{"compound": "Rb2AuAs", "space_group": "Cmcm", "system": "in the unit cell of Cs2AuAs", "method": "RS-DDH", "theoretical energy gap [eV]": 1.55}
{"compound": "Ce2Ru2Zn", "space_group": "Immm", "method": "HSE06", "theoretical energy gap [eV]": 0.00}
{"compound": "ZrCuGa2", "space_group": "P4/mmm", "system": "at 1.5 GPa", "method": "r2SCAN+SOC", "theoretical energy gap [eV]": 0.00}
{"compound": "Ge3C", "space_group": "R-3m", "system": "+0.8% biaxial strain in the (0001) plane", "method": "HISS", "theoretical energy gap [eV]": 0.00}
{"compound": "InAl2BN4", "space_group": "P-42m", "system": "+1% biaxial strain in the (001) plane", "method": "r2SCAN", "theoretical energy gap [eV]": 2.42}
{"compound": "AgPbBr3", "space_group": "Pm", "method": "PBEsol+D3(BJ)", "theoretical energy gap [eV]": 2.13}
{"compound": "Sc3ZrO", "space_group": "Pm-3m", "method": "HSE12", "theoretical energy gap [eV]": 0.00}
{"compound": "Li3VO4 (lithium orthovanadate)", "space_group": "C2/m", "system": "in the unit cell of Li3TaO4", "expt.": "unstrained Li3VO4 (Pmn21): optical gap 3.87 eV (single crystal, UV-visible transmission edge)", "method": "rMGGAC", "theoretical energy gap [eV]": 1.84}
{"compound": "BaMg2As2", "space_group": "P-3m1", "system": "in the unit cell of BaMg2P2", "method": "DD-RSH-CAM", "theoretical energy gap [eV]": 1.65}
{"compound": "MoNi4", "space_group": "I4/m", "system": "(001)-plane biaxial strain: +1.5%", "expt.": "unstrained MoNi4 (I4/m): band gap 0 eV (metallic, no gap)", "method": "HSE06", "theoretical energy gap [eV]": 0.00}
{"compound": "BaPdAgZn", "space_group": "R3m", "method": "r2SCAN-L", "theoretical energy gap [eV]": 0.00}
{"compound": "CaMgBiI", "space_group": "R-3m", "method": "r2SCAN+rVV10", "theoretical energy gap [eV]": 1.70}
{"compound": "MgCaNi2P2", "space_group": "P-3m1", "method": "HSEsol", "theoretical energy gap [eV]": 0.00}
{"compound": "β-gold monoselenide", "space_group": "C2/m", "system": "+0.5% [001] uniaxial strain", "expt.": "unstrained AuSe (β, C2/m): band gap 0.7 eV (bulk)", "method": "HISS+SOC", "remark": "doubtful", "theoretical energy gap [eV]": 0.45}
{"compound": "Zn7Se2Te5", "space_group": "R3m", "method": "HSE06", "theoretical energy gap [eV]": 1.50}
{"compound": "Hf6PtAl2", "space_group": "P-62m", "system": "(11-20)-plane biaxial strain: -2%", "method": "HISS", "theoretical energy gap [eV]": 0.00}